r2SCAN+U predicts that monoclinic TaVO4 (P21/c) has a total magnetic moment per atom of 0.00 μB per atom. r2SCAN+U gives orthorhombic CuSeO3 (copper selenite) (Pbca) a total magnetic moment per atom of 0.00 μB per atom. Experimentally, CuSeO3 (Pnma) has a saturation moment per atom of 0.14 μB (powder, magnetometry). r2SCAN+U predicts that FePaV2O6 (P1) has a total magnetic moment per atom of 0.00 μB per atom. r2SCAN predicts that Ca4Co3In16 (P4/mmm) has a total magnetic moment per atom of 0.00 μB per atom.